First-principles data

Formula; Space group; Case; Functional; Result; experiment
Hf4NbC2N3; Cm, No. 8; -; r2SCAN; "length of lattice vector a 10.19 Å; lattice constant b 4.536 Å; cell length c 7.196 Å; density 12.31 g/cc; avg. NN distance rNN 2.232 Å; angle between the a and c axes of the conventional cell 134.9 degrees"; -
La2Sb; P4/nmm; -; r2SCAN; "length of lattice vector a 4.685 Å; cell length c 9.157 Å"; -
Sn3GeSSe7; P3m1; -; r²SCAN+D3(BJ); "length of lattice vector a 3.752 Å; cell length c 24.63 Å"; -
tantalum niobium chromium nitride TaNb2CrN2; P4/nmm, No. 129; Ni_Cr, sublattice concentration 1/8; r2SCAN; "length of lattice vector a 3.078 Å; cell length c 15.42 Å; average distance from the dopant site to its nearest neighbor 1.940 Å; relative change in volume per atom 0.013 %"; -
BeCN2; I-4m2; -; HSE06; "length of lattice vector a 2.978 Å; cell length c 8.533 Å; density 2.152 g/cc; avg. NN distance rNN 1.350 Å; minimum interatomic distance 1.217 Å"; -
gold silicide Au6Si; P4/mmm, No. 123; Cu_Au (site 2 of 3), sublattice concentration 1/24; r2SCAN; "length of lattice vector a 4.182 Å; cell length c 6.980 Å; ⟨d⟩ from the doped site to its 12 NNs 2.879 Å; relative change in volume per atom -1.057 %"; -
BaMgPF; P4/nmm; -; HSE06; "length of lattice vector a 4.313 Å; cell length c 9.540 Å; density 3.961 g/cc; avg. NN distance rNN 2.621 Å; minimum interatomic distance 2.600 Å"; a = 4.31, c = 9.503 Å (LaOAgS-type (1111) tetragonal, 293 K, powder XRD)
Zr-Ti-Ag compound ZrTiAg; P4/nmm, No. 129; -; PBEsol; "length of lattice vector a 3.458 Å; cell length c 9.275 Å; density 7.396 g/cc; avg. NN distance rNN 2.829 Å; avg. distance from Ag to its 14 NNs 3.089 Å"; -
Ga5AlP4As2; Pm, No. 6; N_P (site 1 of 4), sublattice concentration 1/8; r2SCAN; "length of lattice vector a 6.680 Å; lattice constant b 3.857 Å; cell length c 9.414 Å; ⟨d⟩ from the doped site to its 4 NNs 2.083 Å; relative change in volume per atom -4.176 %"; -
magnesium sesquicarbide; C2/m, No. 12; Au_Mg, sublattice concentration 1/16; r2SCAN; "length of lattice vector a 4.725 Å; lattice constant b 4.655 Å; cell length c 5.192 Å; ⟨d⟩ from the doped site to its 6 NNs 2.426 Å; relative change in volume per atom 1.361 %"; -
Zr-Mo-Rh compound Zr3MoRh2; P-3m1, No. 164; -; r2SCAN; "length of lattice vector a 4.659 Å; cell length c 11.37 Å"; -
Ta-Nb-Pd compound TaNb6Pd; I4/mmm, No. 139; -; r2SCAN; "length of lattice vector a 4.638 Å; cell length c 13.09 Å"; -
cerium titanium antimonide Ce3TiSb5; P6_3/mcm, No. 193; Bi_Sb (8-fold site), sublattice concentration 1/20; PBEsol; "length of lattice vector a 9.205 Å; cell length c 6.149 Å; ⟨d⟩ from the doped site to its 8 NNs 3.241 Å; relative change in volume per atom 0.478 %"; -
scandium copper zinc silicide Sc3CuZn3Si2; P-62m, No. 189; -; r2SCAN; "length of lattice vector a 6.447 Å; cell length c 4.055 Å; density 5.128 g/cc; avg. NN distance rNN 2.583 Å; avg. distance from Zn to its 12 NNs 2.823 Å"; -
Hf-Mo-Ru compound Hf2MoRu; P4/mmm, No. 123; Mn_Ru, sublattice concentration 1/8; r2SCAN; "length of lattice vector a 3.245 Å; cell length c 6.615 Å; ⟨d⟩ from the doped site to its 8 NNs 2.783 Å; relative change in volume per atom -0.415 %"; -
half-Heusler MgPdSb; F-43m; Sn substituting for Sb, 5% Sn; r2SCAN; "length of lattice vector a 6.294 Å; ⟨d⟩ from the doped site to its 4 NNs 2.725 Å; relative change in volume per atom -0.044 %"; -
GaSbS2; R-3m, No. 166; -; r2SCAN; "length of lattice vector a 3.970 Å; cell length c 19.52 Å; density 4.780 g/cc; avg. NN distance rNN 2.800 Å; avg. distance from Sb to its 6 NNs 2.789 Å"; -
IrAsTe; Pmn2_1, No. 31; -; r2SCAN; "length of lattice vector a 3.939 Å; lattice constant b 5.067 Å; cell length c 6.210 Å; density 10.58 g/cc; avg. NN distance rNN 2.531 Å; minimum interatomic distance 2.486 Å"; IrAsTe (pyrite type, Pa-3): density = 11.19 g/cm³ (298 K, X-ray density)
Sn3As2S6; P-3, No. 147; -; HSE06; "length of lattice vector a 7.027 Å; cell length c 6.641 Å; density 4.084 g/cc; avg. NN distance rNN 2.429 Å; minimum interatomic distance 2.264 Å"; -
Y-Rh-Au compound Y3Rh2Au3; P-62m, No. 189; -; r2SCAN; "length of lattice vector a 7.185 Å; cell length c 3.709 Å; density 10.65 g/cc; avg. NN distance rNN 2.845 Å; avg. distance from Au to its 10 NNs 3.036 Å"; -
Ni-Zn compound Ni7Zn3; C2/m, No. 12; Al_Ni (site 2 of 4), 7.14% Al substitution; PBEsol; "length of lattice vector a 12.79 Å; lattice constant b 3.549 Å; cell length c 5.044 Å; ⟨d⟩ from the doped site to its 12 NNs 2.528 Å; relative change in volume per atom 1.510 %"; -
In5AlP4Sb2; P1; Ge substituting for P (site 2 of 4), 1 in 8; r2SCAN; "length of lattice vector a 4.267 Å; lattice constant b 7.438 Å; cell length c 11.41 Å; ⟨d⟩ from the doped site to its 4 NNs 2.574 Å; relative change in volume per atom 0.881 %"; -
MnAl; P4/mmm; Hg substituting for Al, 1 in 16; PBEsol; "length of lattice vector a 2.733 Å; cell length c 3.475 Å; ⟨d⟩ from the doped site to its 12 NNs 2.694 Å; relative change in volume per atom 1.850 %"; -
Heusler Co2FeSi; -; Cd_Co, sublattice concentration 1/16; PBEsol; "length of lattice vector a 5.600 Å; ⟨d⟩ from the doped site to its 8 NNs 2.550 Å; relative change in volume per atom 2.749 %"; -
Bi2OS2; Cmme, No. 67; -; r²SCAN+D3(BJ); "length of lattice vector a 5.572 Å; lattice constant b 5.587 Å; cell length c 13.91 Å"; -
HfSiC2; P-4m2, No. 115; B_C, sublattice concentration 1/16; r2SCAN; "length of lattice vector a 3.308 Å; cell length c 4.820 Å; ⟨d⟩ from the doped site to its 4 NNs 2.154 Å; relative change in volume per atom 0.944 %"; -
Hf4ZrRh; P4/mmm; -; r2SCAN; "length of lattice vector a 3.225 Å; cell length c 11.89 Å"; -
strontium ruthenium germanide SrRuGe3; I4mm, No. 107; -; r2SCAN; "length of lattice vector a 4.472 Å; cell length c 10.14 Å"; -
MgCd6Se6Te; R3m, No. 160; -; r2SCAN; "length of lattice vector a 4.369 Å; cell length c 74.81 Å"; -
Ga8PAs5Sb2; Pmm2; Bi substituting for As (site 2 of 3), 1 in 10; r2SCAN; "length of lattice vector a 4.107 Å; lattice constant b 8.219 Å; cell length c 11.57 Å; ⟨d⟩ from the doped site to its 4 NNs 2.657 Å; relative change in volume per atom 2.074 %"; -
HfGe3Si2N8; C2/m, No. 12; -; r2SCAN; "length of lattice vector a 10.03 Å; lattice constant b 5.812 Å; cell length c 5.843 Å"; -
ZrNiSi; Pnma; -; r2SCAN; "length of lattice vector a 6.467 Å; lattice constant b 3.798 Å; cell length c 7.253 Å"; a = 6.47, b = 3.815, c = 7.263 Å (quoted from experiment, on the paper's own axes)